Hf2NbVN4 (C2/m, monoclinic), +1.6% uniaxial deformation along [010], cell otherwise fixed by GGA-PBEsol → average DOS within approximately ±0.2 eV of the Fermi level 0.403 states/eV per atom, electron spin polarization in an energy window around EF -1.53 %, maximum local spin moment 0.547 Bohr magnetons, strain energy 3.935 meV atom⁻¹, σ (uniaxial, tension positive) 7.389 GPa
Pb6SSe2Te3 (C2/m) by GFN1-xTB (tight binding) → cell volume per atom 27 Å³ per atom
YSc4InN6 (Cm, monoclinic), -4.5% uniaxial strain parallel to [010] by GGA-PBEsol → cell volume per atom 12 Å³ per atom
VSnS4 (P3m1, trigonal) by LDA (remark: doubtful: it includes the strain energy of another functional's geometry) → formation enthalpy -0.7 eV atom⁻¹
NiCo2Al6 (P4/mmm), at 4 GPa by PW91 → average DOS within approximately ±0.2 eV of the Fermi level 0.489 states/eV per atom
KRbCd2O3 (R-3m) by LDA → formation enthalpy -0.9 eV atom⁻¹
hexagonal-diamond germanium (P6_3/mmc, hexagonal) by GGA-PBE (remark: without LO-TO splitting) → ω_max(Γ) 277 cm⁻¹ [measured: highest zone-centre phonon = 299 cm⁻¹ (4-layer polytype, powder, Raman)]
Ti6AlSiC4 (P-6m2, hexagonal) by r²SCAN (remark: doubtful: the average over energy may be far from the value at the Fermi level itself, and can even change the other way) → average DOS within approximately ±0.4 eV of the Fermi level 0.301 states/eV per atom
LuScZr2O7 (Imma, orthorhombic) by r²SCAN → cell volume per atom 12 Å³ per atom
CoMg3O4 (Pm, monoclinic) by r²SCAN (remark: doubtful: it includes the strain energy of another functional's geometry) → formation enthalpy -2.4 eV atom⁻¹
In8O8STe3 (P4/mmm, tetragonal) by MACE-MPA-0 (machine-learned potential) → min. optical phonon freq. at Γ (imag. as negative) -134.7 cm⁻¹
MnFe2Co2Ni7 (Pmmm, orthorhombic) by LDA (remark: doubtful: it includes the strain energy of another functional's geometry) → formation enthalpy 0.0 eV atom⁻¹